DFT results

tetragonal Sc2GaAl3N6 (P4mm), Al-site Pb (PbAl) (site 3 of 3), sublattice concentration 1/12 by DFT-r2SCAN → lattice constant a 3.047 angstrom, unit-cell parameter c 12.84 angstrom, mean distance between the dopant and its 6 nearest neighbours 2.313 angstrom, ΔV_atom/V_atom 3.200 %
orpiment (diarsenic trisulfide) by r2SCAN+D3(BJ) → lattice constant a 4.290 angstrom, lattice constant b 9.624 angstrom, unit-cell parameter c 12.18 angstrom, angle between the a and c axes of the conventional cell 110.1 degrees [measured: a = 4.22, b = 9.57, c = 11.46 Å (monoclinic layered orpiment, powder XRD, on the paper's own axes)]
Ca2ZrO4 (Pbam), (010) surface, 19.6 Å film by DFT-PBEsol → theoretical smallest direct gap 3.498 eV
tetragonal Ni4Si(110) slab (I4/m), 15.3 Å thick film by WC → DOS near EF (about ±0.2 eV) 1.223 states/eV per atom
AgZnCdTlS4 (I-4) by DFT-PBEsol → formation energy from the elements -0.42 eV/atom
hexagonal ZrPdAg(10-10) slab (P6_3/mmc), 12.3 Å thick film by DFT-HSE06 → work function 3.26 eV
monoclinic HfZr2TiTe8 (P2/m) by rVV10 → incompressibility 31 GPa
monoclinic LaTiNbO6 (C2), O-site N (NO) (site 2 of 6), sublattice concentration 1/24 by DFT-PBEsol → total magnetization of the cell 1 Bohr magnetons, largest atomic spin magnetic moment 0.509 Bohr magnetons